Simulation summary

According to r2SCAN+rVV10, ordered CoSi0.25Ge0.75 [Cm] has a volume of 12.6 Å³ per atom.
At the PET-OMat-S+D3(BJ) (machine-learned potential) level, GeSi2O6 [C222] shows a volume of 14.7 Å³ per atom.
According to GGA-PBEsol, TiSi2O6 [C2] has a volume of 14.8 Å³ per atom.
At the PBE+D3(BJ) level, ordered In0.25Ga0.75Se [P3m1] (+1% biaxial strain in the (0001) plane) shows a volume of 25.9 Å³ per atom.
At the r²SCAN level, Sn3Si4Ge7 [R3m] (+1% biaxial strain in the (0001) plane) shows a volume of 24.8 Å³ per atom.
According to r²SCAN, L10 CoPt [P4/mmm] has a volume of 13.4 Å³ per atom. Measurements on it find a volume of 13.34 Å³/atom (diffraction).
According to rev-vdW-DF2, W3MoSe4Te4 [P3m1] has a volume of 22.9 Å³ per atom.
At the rev-vdW-DF2 level, ordered MoS0.5Te1.5 [P-3m1] shows a volume of 23.3 Å³ per atom.
At the GGA-PBEsol level, WMoRu2Co4 [Amm2] shows a volume of 12.0 Å³ per atom.
At the GFN1-xTB (tight binding) level, ordered Al0.5Ga1.5O3 [Cm] shows a volume of 11.1 Å³ per atom.
At the GGA-PBE level, hafnium germanate [P-4m2] shows a volume of 10.8 Å³ per atom. When HfGeO4 (I41/a) is measured, the volume is 10.34 Å³/atom (diffraction).
According to GGA-PBE, neodymium oxychloride [Cmme] (-1% uniaxial strain along [100]) has a volume of 18.6 Å³ per atom. When unstrained NdOCl (P4/nmm) is measured, the volume is 18.25 Å³/atom (diffraction).
At the r²SCAN level, RhCuAl4 [P4/mmm] (at 5 GPa) shows a volume of 15.8 Å³ per atom.
At the MACE-MPA-0 (machine-learned potential) level, HgZnC2O6 [R-3] shows a volume of 11.2 Å³ per atom.
According to PBE+U, Gd2TiO2S3 [Pbam] has a volume of 21.5 Å³ per atom.
At the GGA-PBE level, ScBi2TiO6 [R3] shows a volume of 13.3 Å³ per atom.
At the PBE+D3(BJ) level, stannane [Pban] (remark: doubtful) shows a volume of 15.9 Å³ per atom.
According to GGA-PBEsol, ordered Cd0.5Mg0.5Se [P3m1] has a volume of 27.2 Å³ per atom.
According to GGA-PBE, CV2 [P-3m1] has a volume of 10.9 Å³ per atom. Experiment gives CV2 (Pbcn) a volume of 10.99 Å³/atom (diffraction).
According to revPBE, rock salt niobium nitride has a volume of 10.8 Å³ per atom. As measured, it has a volume of 10.52 Å³/atom (diffraction).
According to PET-MAD-S 1.6 (machine-learned potential), B2 MgSc (+0.8% uniaxial strain along [110]) has a volume of 23.5 Å³ per atom.
According to MACE-MPA-0 (machine-learned potential), TiTa2C2Si [P-3m1] has a volume of 12.7 Å³ per atom.
According to SevenNet-l3i5 (machine-learned potential), YTaO4 [P21/c] has a volume of 13.5 Å³ per atom. Experiment gives YTaO4 (P2/c) a volume of 12.22 Å³/atom (diffraction).
According to GFN1-xTB (tight binding), HfTi3O8 [C2/m] (-1.5% uniaxial strain along [001]) has a volume of 9.6 Å³ per atom.
According to SevenNet-l3i5 (machine-learned potential), hcp gold [P63/mmc] (+1% biaxial strain in the (11-20) plane) has a volume of 18.3 Å³ per atom. Experiment gives unstrained Au (P63/mmc) a volume of 17.77 Å³/atom (diffraction).
At the MACE-MPA-0 (machine-learned potential) level, Sr3Ti2SnO9 [P4/mmm] shows a volume of 12.8 Å³ per atom.
According to SevenNet-l3i5+D3(BJ) (machine-learned potential), ordered Hf0.5Zr0.5O2 [Pmmn] has a volume of 11.3 Å³ per atom.
According to GGA-PBEsol, CoRh2O4 [Fd-3m] (-1% biaxial strain in the (001) plane) has a volume of 10.6 Å³ per atom.
According to PET-OMAD-S (machine-learned potential), BaSrTi2O6 [Amm2] (at 8 GPa) has a volume of 11.7 Å³ per atom.
At the GGA-PBE level, ordered Mg0.5Zn0.5O [P3m1] (-2% biaxial strain in the (10-10) plane) shows a volume of 12.0 Å³ per atom.
According to PET-MAD-S 1.6 (machine-learned potential), Pt5InP [P4/mmm] (+0.5% biaxial strain in the (110) plane) has a volume of 15.9 Å³ per atom.
According to MACE-MPA-0 (machine-learned potential), Ni2Fe3 [Immm] has a volume of 11.5 Å³ per atom.